Computed values

EAM (force field) gives Co3Cu8 (C2/m) an incompressibility of 132 GPa.

PET-OMAD-S (machine-learned potential) predicts that α-PbO2-type germanium oxide has an incompressibility of 236 GPa. Measurements on it find a bulk modulus of 256 GPa (powder, diamond-anvil X-ray diffraction).

PBEsol predicts that Ga2SiSe (Aem2) has an incompressibility of 62 GPa.

SevenNet-l3i5 (machine-learned potential) predicts that Ta2V2HfCr7Mo4 (I-42m) has an incompressibility of 227 GPa.